Computed values

According to r2SCAN, P replacing Se (P_Se) in Pb₄S₃Se in Pmmm (1 in every 4 substituted) has a unit-cell parameter a of 4.246 Å, a unit-cell parameter b of 5.996 Å, a c-axis lattice parameter of 8.480 Å, a mean dopant-site bond length (CN = 6) of 2.926 Å and a ΔV_atom/V_atom of -1.427 %.
According to PBE, inverse perovskite LiBaF₃ has a unit-cell parameter a of 4.045 Å. Experiment gives it a = 3.995 Å.
At the PBE level, Cl replacing Se (Cl_Se) in Ca₂SeTe in R3̄m (1 in every 7 substituted) shows a unit-cell parameter a of 4.361 Å, a c-axis lattice parameter of 21.38 Å, a mean dopant-site bond length (CN = 6) of 3.129 Å and a ΔV_atom/V_atom of -0.644 %.
At the PBEsol level, Co substituting for Ni in CuAl2-type Ta2Ni in I4/mcm (12.5% Co) shows a unit-cell parameter a of 6.148 Å, a c-axis lattice parameter of 4.825 Å, a mean dopant-site bond length (CN = 10) of 2.561 Å and a ΔV_atom/V_atom of -0.106 %.
According to PBEsol, a film, in (110) orientation, of TaC (approximately 8 Å thick) has a unit-cell parameter a of 3.140 Å, a unit-cell parameter b of 4.440 Å, a mean distance to the closest neighbouring atom of 2.140 Å and a thickness d from the bottommost to the topmost atom of 6.301 Å.
According to PBEsol, Li₄Au₂GaAs in Cm has a unit-cell parameter a of 7.526 Å, a unit-cell parameter b of 4.342 Å, a c-axis lattice parameter of 7.646 Å, a density ρ of 7.972 g/cm^3, a mean distance to the closest neighbouring atom of 2.626 Å and a mean nearest-neighbour (NN) distance of arsenic for a coordination number of 14 of 2.859 Å.
According to PBEsol, Si replacing Al (Si_Al) in In₂GaAlAs₄ in I4̄ (1 in every 4 substituted) has a unit-cell parameter a of 5.910 Å, a c-axis lattice parameter of 11.65 Å, a mean dopant-site bond length (CN = 4) of 2.407 Å and a ΔV_atom/V_atom of 0.469 %.
At the PBEsol level, InGaAlSb3 in Imm2 shows a unit-cell parameter a of 4.438 Å, a unit-cell parameter b of 4.445 Å, a c-axis lattice parameter of 18.71 Å, a density ρ of 5.189 g/cm^3, a mean distance to the closest neighbouring atom of 2.692 Å and a minimum interatomic distance of 2.666 Å.
At the PBE level, Y replacing Ba (Y_Ba) in BaSrO₂ in P4/mmm (1 in every 8 substituted) shows a unit-cell parameter a of 3.795 Å, a c-axis lattice parameter of 5.372 Å, a mean dopant-site bond length (CN = 6) of 2.385 Å and a ΔV_atom/V_atom of -3.519 %.
According to PBE+D3(BJ), Ga2TeSe in Cm has a unit-cell parameter a of 16.70 Å, a unit-cell parameter b of 3.956 Å and a c-axis lattice parameter of 10.10 Å.
At the PBE level, Si replacing Ga (Si_Ga) in GaAlNAs in R3m (1 in every 7 substituted) shows a unit-cell parameter a of 3.568 Å, a c-axis lattice parameter of 18.05 Å, a mean dopant–nearest-neighbour distance of 1.794 Å and a ΔV_atom/V_atom of -0.150 %.
At the PBEsol level, AlBN₂ in P3m1 shows a unit-cell parameter a of 2.851 Å and a c-axis lattice parameter of 4.669 Å.